Compound	Space group	Case	experiment	Theory	Result
NiO	R-3m	-1.2% uniaxial strain along [0001]	unstrained NiO (R-3m): ordered moment 1.94 μB (for Ni, 2 K, neutron powder diffraction); unstrained NiO (rocksalt, Fm-3m): hole mass 6 m_e	revPBE	hole effective mass (harmonic mean over directions) 1.082 m₀; largest atomic spin magnetic moment 1.341 μ_B
CSi5	P3m1	-	-	PET-OMat-S (machine-learned potential)	V/N 16.8 A^3/atom
NiSi	Fm-3m	-	NiSi (Pnma): formation enthalpy -20.5 kcal/mol (298 K, listed as formation energy)	vdW-DF2	formation enthalpy 0.18 eV per atom
InBN2	R3m	-	-	r²SCAN+SOC	V/N 10.5 A^3/atom
GaAlP2	P3m1	P3m1 order with 12% unlike pairs	-	GFN1-xTB (tight binding)	energy per atom referenced to the P3m1-ordered phase with 38% unlike pairs 18.32 meV atom⁻¹
RuCuAl2	Cmme	-	-	vdW-DF-C09	DOS within ~0.2 eV of E_F 0.482 states/eV per atom
In6SbAs2P3	P31m	-	-	PBEsol0	computed E_g (direct) 0.989 eV
Sn2TeSe	-	two-dimensional (2D) nanosheet, on the lattice of Ge2TeSe	-	GGA-PBE	computed band gap E_g 0.00 eV
Pd	-	+1% biaxial strain in the (001) plane	unstrained Pd (Fm-3m): density 12 g/cm³ (at STP)	GGA-PBEsol	ρ_calc 12.09 g cm⁻³; average nearest-neighbour interatomic distance 2.733 Å; smallest first-neighbour distance of palladium 2.733 Å; d_max from Pd to its first coordination shell 2.767 Å; strain along the (001) plane normal -1.497 %
KCo2Hg9	P6/mmm	-	-	PET-OMat-S (machine-learned potential)	single-crystal elastic constant C44 13.75 GPa
GeSi2O6	C222	-1% uniaxial strain along [001]	-	PET-OMat-S (machine-learned potential)	E(ε) − E(0) 0.352 meV atom⁻¹; uniaxial normal stress (compression negative) -0.769 GPa
γ′-Ni3Ga	-	on the lattice of Ni3Si	unstrained Ni3Ga (Pm-3m): C12 123.2 GPa (rectangular parallelepiped resonance), C44 107.5 GPa (rectangular parallelepiped resonance)	GGA-PBE	single-crystal elastic constant C12 212.1 GPa; single-crystal elastic constant C44 144.6 GPa; largest atomic spin magnetic moment 0.259 μ_B; Poisson's ratio (Hill) 0.330; v_L (polycrystal) 6.254 km/s; polycrystalline shear wave velocity 3.152 km/s
BiSbS3	-	sheet	-	GGA-PBEsol	computed band gap E_g 0.78 eV
P2S5	Fdd2	-	-	GGA-PBEsol	average electron effective mass 0.63 m₀
TiCo2Hg	Fm-3m	-	-	r²SCAN	lowest Γ-point phonon frequency excluding acoustic modes (imaginary reported as negative) 194.6 cm-1
B2 ScRu	Pm-3m	at 16 GPa	ScRu (B2, Pm-3m) at ambient pressure: density 7.4 g/cm³; ScRu (Pm-3m) at ambient pressure: a = 3.203 Å (experimental lattice constant quoted from earlier work)	GGA-PBEsol	a-axis lattice constant 3.080 Å; ρ_calc 8.300 g cm⁻³; average nearest-neighbour interatomic distance 2.667 Å; smallest first-neighbour distance of ruthenium 2.667 Å; d_max from Ru to its first coordination shell 2.667 Å; relative volume variation -8.200 %
Sc2TaNbSe6	R3	+3% biaxial strain in the (0001) plane	-	GGA-PBE	strain along the (0001) plane normal -2.396 %
LaMnO3	Pm-3m	at 2 GPa	-	GGA-PBE	magnetization M 0.72 Bohr magnetons per atom
rock-salt YSe	Fm-3m	-	-	SCAN	formation enthalpy -1.99 eV per atom
L11 PtCo	-	-	PtCo (P4/mmm): density 15.5 g/cm³ (equiatomic permanent-magnet alloy)	GGA-PBEsol	ρ_calc 16.16 g cm⁻³; average nearest-neighbour interatomic distance 2.622 Å; a-axis lattice constant 2.664 Å; cell parameter along the c axis 12.74 Å; mean distance d_avg of the 12 nearest atoms from the Co site 2.643 Å
KNbO3	Amm2	-	formation enthalpy -1336 kJ/mol (orthorhombic perovskite, powder, 298 K, oxide melt solution calorimetry with thermochemical cycle)	GGA-PBEsol	formation enthalpy -2.65 eV per atom
Ge2Si3C3Sn2	P3m1	+1.5% biaxial strain in the (0001) plane	-	MS2	DOS within ~0.2 eV of E_F 0.161 states/eV per atom
Ba2ZrSnO6	P4/mmm	-	-	GGA-PBEsol	a-axis lattice constant 4.175 Å; cell parameter along the c axis 8.278 Å; ρ_calc 6.682 g cm⁻³; average nearest-neighbour interatomic distance 2.243 Å
CdZnSeTe	Pmm2	+1% biaxial strain in the (001) plane	-	Stillinger-Weber (force field)	lowest Γ-point phonon frequency excluding acoustic modes (imaginary reported as negative) 96.91 cm-1